Calculated properties

compound; space group; case; lab value; functional; remark; result
CaMgGe; #129; neutral Ge self-interstitial, 48-atom cell, chemical potentials of the pure elements; -; PET-OMAD-S+D3(BJ) (machine-learned potential); -; defect formation enthalpy ΔH_f 1.48 eV
ordered Rb0.8K0.2F; #87; -; -; DFT-HSE06; -; "lattice parameter along the a axis 8.896 angstrom; c 5.636 angstrom; density 3.544 g/cm³; mean NN distance 2.762 angstrom; shortest interatomic distance 2.725 angstrom"
Ba3Cu2O6; I4/mmm; (101) surface, 11.5 Å film; -; DFT-r2SCAN; doubtful: it includes the strain energy of another functional's geometry; specific surface energy 0.72 J m-2
Zr2Co3Al; P63/mmc; (10-10) surface, 8.7 Å film; -; DFT (LDA); -; N(E) within ~0.2 eV of E_F 1.113 states/eV per atom
AgAsO3; C2/m; (110) surface, 4.1 Å film; -; DFT-PBEsol; -; specific surface energy 0.33 J m-2
ZrAu6Ag; #12; neutral Au vacancy (next to 1 Ag, 8 Au and 3 Zr), 32-atom cell, chemical potentials of the pure elements; -; DFT-HSE06; doubtful: it includes the strain energy of another functional's geometry; defect formation enthalpy ΔH_f 1.13 eV
TaNb2Ru5; #55; -; -; HISS; -; N(E) within ~0.4 eV of E_F 0.276 states/eV per atom
LaAgSeTe; #166; -; -; DFT-r2SCAN; -; electron effective mass m* 0.67 m_0
LaCu2GeSi; #107; neutral Si vacancy, 25-atom cell, chemical potentials of the pure elements; -; DFT-PBEsol; -; defect formation enthalpy ΔH_f 2.56 eV
Sr2Mg2Zn3AuGa4; #8; -; -; MACE-MPA-0 (machine-learned potential); -; formation energy per atom -0.39 eV per atom
Zr8Au; I4/mmm; (001) surface, 8.4 Å film; -; HSEsol; -; calculated E_gap 0.00 eV
orthorhombic nickel germanide; -; -; a = 5.4, b = 3.45, c = 5.85 Å (powder, X-ray diffraction, on the paper's own axes); DFT-r2SCAN; -; "lattice parameter along the a axis 5.326 angstrom; lattice parameter b 3.434 angstrom; c 5.807 angstrom; density 8.213 g/cm³; mean NN distance 2.324 angstrom; shortest interatomic distance 2.324 angstrom"
MnAuO3; #11; (100) face, 8.9 Å thick film; -; r2SCAN+rVV10; not the ground state; net spin moment 0.80 μB per atom
TaNbSn3S7Se3; #8; -; -; MACE-MPA-0 (machine-learned potential); doubtful: it includes the strain energy of another functional's geometry; formation energy per atom -0.57 eV per atom
Sr3SbO6; #148; Hf substituting for Sr (site 1 of 2), sublattice concentration 1/12; -; DFT (LDA); -; N(E) within ~0.4 eV of E_F 0.571 states/eV per atom
TaNb2Al; P4/mmm; -; -; rev-vdW-DF2; doubtful; average Fermi velocity 3.496 10⁵ m/s